First-principles data

- W2SSe3 (P2/m), +2% biaxial strain in the (001) plane: PBE+D3(BJ) calculated band gap 0.8 eV
- WNb2ZrN4 (Cm, monoclinic): PBEsol (remark: doubtful: it includes the strain energy of another functional's geometry) E_f -1.1 eV atom⁻¹
- SnNi2Ag (Fm-3m, cubic): PBEsol theoretical density 10.14 g/cm³, average nearest-neighbour interatomic distance 2.635 Å, length of lattice vector a 6.085 Å, average of the 8 shortest interatomic distances from the Ag site 2.635 Å
- NiPt2Fe (P4/mmm, tetragonal), at 1.5 GPa: PBE atomic volume 14 Å³ per atom
- Os2ThSi2 (I4/mmm, tetragonal), +3% uniaxial strain along [001], other dimensions held: TPSS average DOS within approximately ±0.2 eV of the Fermi level 0.534 states/eV per atom
- InAu (P4/mmm, tetragonal), +1% uniaxial strain along [001]: PBE length of lattice vector a 3.771 Å, cell length c 3.009 Å, theoretical density 12.10 g/cm³, average nearest-neighbour interatomic distance 3.009 Å, d_min(In–first shell) 3.009 Å, first-shell In bond distance (max.) 3.061 Å
- SnSi2O6 (C222, orthorhombic): HSEsol calculated band gap 5.1 eV
- AgWK2F6 (Fm-3m, cubic): PBE (remark: doubtful: a missing or small moment may come from starting with too little spin, or none) E_f -2.1 eV atom⁻¹
- Al5PAsSb3 (R3m): PET-OMat-S (machine-learned potential) (remark: without LO-TO splitting) highest optical phonon frequency at Γ 412 1/cm
- Fe6GdGe5Si (Cmcm, orthorhombic): PBE+U length of lattice vector a 8.137 Å, b 17.63 Å, cell length c 5.097 Å
- SbTaAs2Cl2 (P3m1, trigonal): PBE average DOS within approximately ±0.2 eV of the Fermi level 0.772 states/eV per atom
- ScTeCl, sheet, -2% uniaxial strain along a shortest lattice vector: HSEsol EA 4.7 eV
- MoWS4 (P-6m2, hexagonal), +1% uniaxial strain along [0001]: r²SCAN+D3(BJ) ΔE vs. the undeformed cell 0.180 meV atom⁻¹, uniaxial tensile stress (negative in compression) 0.502 GPa
- Ni2PtIrSi4 (Pm, monoclinic): MACE-MPA-0 (machine-learned potential) minimum optical phonon frequency ω_min at the Γ point (imaginary modes negative) 78.62 1/cm
- hexagonal-diamond Ge (P6_3/mmc, hexagonal): r2SCAN C44 44.14 GPa, isotropic Poisson ratio (VRH) 0.204, empirical-model Hv 8.177 GPa, longitudinal wave speed cL in a polycrystal 5.254 km/s, polycrystalline transverse sound velocity 3.205 km/s, Debye temperature (elastic) 371.2 K; vs measured: Ge (Fd-3m): Poisson's ratio 0.278 (close to -s12/s11, cube-axis value), microindentation hardness 7.644 GPa, transverse speed of sound 3.1 km/s (293 K), Debye temperature 374 K; Ge (cubic, Fd-3m): longitudinal speed of sound 5.295 km/s (0 K)
- Pb2SSe (R-3m, rhombohedral), -1.5% uniaxial strain along [1-100]: PBE ΔE vs. the undeformed cell 1.173 meV atom⁻¹, uniaxial tensile stress (negative in compression) -0.859 GPa
- BaSrHfSnO6 (P42/m): SevenNet-l3i5 (machine-learned potential) atomic volume 14 Å³ per atom
- Sn2AgLaO6 (P4/mmm, tetragonal), at 8 GPa: PBE (remark: doubtful) atomic volume 13 Å³ per atom
- HfSi5N8 (Pm, monoclinic): LDA harmonic average of the effective mass of holes over crystal directions 1.169 m_0
- TiLaNO2 (I2_12_12_1, orthorhombic): SCAN (remark: doubtful) harmonic average of the effective mass of holes over crystal directions 0.933 m_0
- PtVS4 (P2/m, monoclinic): RPBE (remark: doubtful: it includes the strain energy of another functional's geometry) E_f -0.4 eV atom⁻¹
- CsCl-type RuSi, -1% biaxial strain in the (001) plane: PET-OMat-S (machine-learned potential) (remark: without LO-TO splitting) highest optical phonon frequency at Γ 246 1/cm
- A7 Sb, +2% uniaxial strain along [11-20], other dimensions held: PBEsol ΔE vs. the undeformed cell 3.524 meV atom⁻¹, uniaxial tensile stress (negative in compression) 1.923 GPa
- hexagonal WO3 (P6/mmm), -2% biaxial strain in the (10-10) plane: PBE calculated band gap 0.7 eV; vs measured: WO3 (hexagonal, P6/mmm): band gap 2.74 eV (nanostructure, UV-vis diffuse reflectance)